r²SCAN run on silver cyanide (AgCN) [P6mm] finished: calculated direct band gap = 3.332 eV
LAK run on In₂NbVO₈ [P2], at the lattice parameters of In₂TaNbO₈ finished: calculated direct band gap = 2.401 eV
HSE06 run on MgH₁₂TeO₉ [R3] finished: calculated direct band gap = 5.985 eV
SG4 run on Li₂BeSiTe₄ [P1] finished: calculated direct band gap = 0.693 eV
HSE06 run on FeSi-type ruthenium monosilicide, biaxial ε∥ = +1.5%, (111) plane finished: calculated direct band gap = 0.858 eV [expt.: unstrained RuSi (P213): band gap = 0.31 eV (activated resistivity)]
HSE06 run on TeSe₃O [P1], under an applied pressure of 1 GPa finished: calculated direct band gap = 1.966 eV
r²SCAN run on Mg₄Zn₃O₇ [R3̄m], biaxial ε∥ = -1%, (0001) plane finished: calculated direct band gap = 3.155 eV
HSE06 run on TiO2 [P6222] finished: calculated direct band gap = 5.199 eV [expt.: TiO2 (anatase, I41/amd): smallest direct gap = 3.5 eV]
CAM-B3LYP run on Lu₂ScAlO₆ [C2/m] finished: calculated direct band gap = 8.751 eV
HSE06 run on Ba₂Ge₂AsP₃ [C2] finished: calculated direct band gap = 1.441 eV
HSE06+D3 run on carbon ditelluride (CTe₂) [Pbcn], biaxial ε∥ = -0.8%, (001) plane finished: calculated direct band gap = 1.529 eV, hole effective mass mh* harmonically averaged over directions = 0.470 m_e, E_strain = 0.115 meV atom⁻¹, mean in-plane stress σ∥ (positive = tensile) = -0.061 GPa
HSE06+D3(BJ) run on C₂H₁₂B₂N₂ [P2₁/c] finished: calculated direct band gap = 7.793 eV
r²SCAN run on Sr₄PbTe₅ [I4/mmm] finished: calculated direct band gap = 1.723 eV
HSE06 run on HfZr₃S₆Se₂ [R3̄m], at the lattice parameters of TiZr₃S₆Se₂ finished: calculated direct band gap = 0.696 eV
r²SCAN run on CuAuBi₂Te₆ [Cm], +2.4% [001] uniaxial strain finished: calculated direct band gap = 0.291 eV
LDA run on YGaO₃ [P4mm] finished: calculated direct band gap = 3.481 eV
DD-RSH-CAM run on CsTaH₆ [R3̄] finished: calculated direct band gap = 5.444 eV
HSE06 run on In2Al2NAs3 [Pmm2], -2% uniaxial strain along [001] (remark: doubtful) finished: calculated direct band gap = 0.310 eV
HSE06 run on Ag₂ZnIn₂S₅ [Cm] finished: calculated direct band gap = 1.285 eV
optPBE-vdW run on LaAuS₂ [Pc] finished: calculated direct band gap = 2.056 eV
GW (G0W0@PBEsol) run on Sn₂SeTe [Pmn2₁] finished: calculated direct band gap = 0.984 eV
r²SCAN run on Ga₅As₂P₃ [I4̄m2] finished: calculated direct band gap = 1.637 eV [expt.: GaP0.6As0.4 (alloy, F-43m): smallest direct gap = 2.16 eV (polycrystal, 1e+17 carriers per cm³, 300 K, electroreflectance)]
HSE06 run on AgCdHgBSe₄ [I4̄] finished: calculated direct band gap = 0.970 eV
TASK run on SrPdBr₆ [R3̄] finished: calculated direct band gap = 1.300 eV